[SG4] Sc2ZnAl (P4/mmm), +3% biaxial strain in the (110) plane, other dimensions held: theoretical band gap = 0.00 eV
[r2SCAN meta-GGA] ZnCdMg₂Te₄ (P-4m2, #115), +2% biaxial strain in the (110) plane: lowest optical-branch frequency at the BZ center (negative for an imaginary mode) = 34.57 cm^-1, average high-frequency dielectric constant = 6.185, static refractive index n(0) averaged over directions = 2.487
[r2SCAN meta-GGA] Sc₃LuS₄F₄ (I4mm, #107), +1.5% biaxial strain in the (110) plane: theoretical minimum direct band gap = 1.095 eV
[AFQMC] SiO₂ (silica) (P-3m1, #164): E_coh = 6.157 eV per atom; vs measured: SiO2 (phase not stated): cohesive energy = 445.8 kcal/mol (crystalline)
[HSE06+D3] Sc2CF2 (R-3m), +1.5% biaxial strain in the (0001) plane: atomic volume = 13.6 Å³ per atom
[DFT-LDA] Cu₂MgO₄ (I4₁/a, #88) (remark: doubtful: it includes the strain energy of another functional's geometry): formation energy = -1.45 eV per atom
[DFT-LDA] SnHgAs₂ (I-42d, #122) (remark: doubtful: it includes the strain energy of another functional's geometry): formation energy = 0.00 eV per atom
[rVV10] Ge₄S₇Te (Pm, #6): lowest optical-branch frequency at the BZ center (negative for an imaginary mode) = 21.13 cm^-1
[DFT (PBEsol)] Ti₄N₃ (I4/mmm, #139): lowest optical-branch frequency at the BZ center (negative for an imaginary mode) = 232.4 cm^-1, ρab (phonon-limited, 300 K) = 28.40 micro-ohm cm, c-axis electron-phonon resistivity at 300 K = 38.58 micro-ohm cm, EPC constant λ = 0.442, mean free path le of conduction electrons at 300 K = 4.785 nm
[r2SCAN+rVV10] VHfN₂ (I4₁/amd, #141) (remark: not the ground state): electronic density of states near the Fermi level (within about 0.2 eV) = 0.626 states/eV per atom, spin polarization near EF = 69.94 %, max. atomic spin moment ms = 1.830 μ_B
[DFT (PBEsol)] rock-salt HfC (Fm-3m): electronic density of states near the Fermi level (within about 0.2 eV) = 0.144 states/eV per atom, intraband plasma frequency ωp (isotropic average) = 3.549 eV, bulk resistivity × MFP, directional mean = 27.08 10⁻¹⁶ Ω m²
[r2SCAN meta-GGA] Nb₂V (I4/mmm, #139), on the lattice of VMo2: lowest optical-branch frequency at the BZ center (negative for an imaginary mode) = 191.6 cm^-1
[DFT (PBEsol)] HfLu₂MgO₆ (R-3, #148) (remark: without LO-TO splitting): maximum zone-center phonon frequency (no LO-TO splitting) = 665 cm^-1
[HSE06 hybrid DFT] GaAl3BP5 (R3m), +2% biaxial strain in the (0001) plane, other dimensions held: theoretical band gap = 1.53 eV
[HSE06 hybrid DFT] Cd₄BeS₅ (I-4, #82), at 1 GPa: theoretical minimum direct band gap = 2.641 eV
[DFT (PBEsol)] La3NbO7 (Cmcm) (remark: without LO-TO splitting): maximum zone-center phonon frequency (no LO-TO splitting) = 806 cm^-1
[DFT (PBEsol)] ScYCSe (P6₃mc, #186) (remark: without LO-TO splitting): maximum zone-center phonon frequency (no LO-TO splitting) = 542 cm^-1
[DFT-LDA] PdPtTe2 (C2/m): electronic density of states near the Fermi level (within about 0.4 eV) = 0.518 states/eV per atom
[HLE17] ZnCdMg₂O₄ (P4mm, #99) (remark: doubtful): hole effective mass mh* harmonically averaged over directions = 0.829 m_0
[r2SCAN meta-GGA] ZnTe (P63mc), at 1 GPa: atomic volume = 28.0 Å³ per atom; vs measured: ZnTe (F-43m) at ambient pressure: volume = 28.08 Å³/atom (diffraction)
[PET-OMat-S (machine-learned potential)] NbIrTiAl (F-43m) (remark: not the ground state): bulk modulus B0 = 177 GPa
[PET-OMat-S (machine-learned potential)] SnInCu₃Se₂ (R-3m, #166): bulk modulus B0 = 46 GPa
[PET-MAD-S 1.6 (machine-learned potential)] HgLi₂SiSe₄ (I-4, #82): formation energy = -0.84 eV per atom
[HSE06 hybrid DFT] scheelite-type calcium molybdate (I4₁/a, #88), +0.5% biaxial strain in the (110) plane (remark: without LO-TO splitting): maximum zone-center phonon frequency (no LO-TO splitting) = 926 cm^-1; vs measured: unstrained CaMoO4 (I41/a): highest zone-centre phonon = 877 cm⁻¹ (Raman spectroscopy)
[MACE-MPA-0 (machine-learned potential)] Cd6Te5Se (Cm), +0.75% biaxial strain in the (010) plane: atomic volume = 35.9 Å³ per atom
[rev-vdW-DF2] SnHfS₄ (P-3m1, #164), +1% biaxial strain in the (0001) plane: atomic volume = 23.0 Å³ per atom
[HSE12s] AuMn₃N (P-4m2, #115): theoretical band gap = 0.00 eV
[DFT-LDA] Zn₂Au₄HfMg (P4/mmm, #123): formation energy = -0.44 eV per atom
[LAK] rock-salt TiN (Fm-3m), +2.4% biaxial strain in the (111) plane, other dimensions held: electronic density of states near the Fermi level (within about 0.2 eV) = 0.460 states/eV per atom, Fermi velocity averaged over the Fermi surface = 6.602 10⁵ m/s, energy relative to the unstrained structure = 25.11 meV/atom, half-trace of the in-plane stress tensor (compression negative) = 15.34 GPa
[DFT (PBEsol)] Au₂KCs₃AsP (Pm, #6): bulk modulus B0 = 19 GPa
[HISS] SrAg2PbGe (Imm2): theoretical band gap = 0.00 eV
[SevenNet-0 (machine-learned potential)] Na₂SiSO₆ (R3, #146): formation energy = -1.71 eV per atom